Calculated properties

crystal, symmetry, case, functional, volume per atom [Å³/atom], experiment
2H-LiNbS₂, -, at a pressure of 2 GPa, PBEsol, 15, LiNbS2 (P63/mmc) at ambient pressure: volume 15.49 Å³/atom (diffraction)
K₂PdH₄, I4/mmm, -, PET-OMAD-S (machine-learned potential), 18, -
SnPbZr₂O₆, Pmm2, -, SevenNet-l3i5 (machine-learned potential), 15, -
Re₂AgGa, P4/mmm, at a pressure of 4 GPa, PBEsol, 14, -
HgCdSeTe, Pmm2, -, PBEsol, 31, -
tetragonal NaNbO3, P4/mbm, -1% biaxial strain in the (100) plane, PET-OMAD-S+D3(BJ) (machine-learned potential), 11, unstrained NaNbO3 (Pbcm): volume 11.88 Å³/atom (diffraction)
Ge₂Sn₃SiN₈, Pm, -1.5% biaxial strain parallel to (100), PBE, 14, -
IrCu, P-6m2, -, PBE, 14, -